* Lu2SbO2 (I4/mmm): DFT (r2SCAN) atomic volume 18 A^3/atom
* CsI$_3$ (R$\bar{3}$m, #166): hybrid DFT (HSE06) atomic volume 76 A^3/atom [expt.: CsI3 (Pnma): volume = 47.45 Å³/atom (diffraction)]
* Hf$_4$MnRh$_3$ (P4/mmm, #123): hybrid DFT (HSE06) atomic volume 17 A^3/atom
* ordered In$_{0.625}$Ga$_{0.375}$S (Pm, #6): DFT-PBEsol atomic volume 22 A^3/atom
* V$_3$SnO$_8$ (P2, #3), biaxial ε$_∥$ = +0.75%, (100) plane: MACE-MPA-0 (machine-learned potential) atomic volume 11 A^3/atom
* MgPd4Ag4 (I4/mmm), +1.5% biaxial strain in the (110) plane: DFT (r2SCAN) atomic volume 16 A^3/atom
* IrCu$_6$ (R$\bar{3}$m, #166), uniaxially strained by +1% along [0001]: DFT (r2SCAN) atomic volume 12 A^3/atom
* BaCo$_4$O$_7$ (P6$_3$/m, #176): DFT-PBEsol (remark: not the ground state; doubtful) atomic volume 12 A^3/atom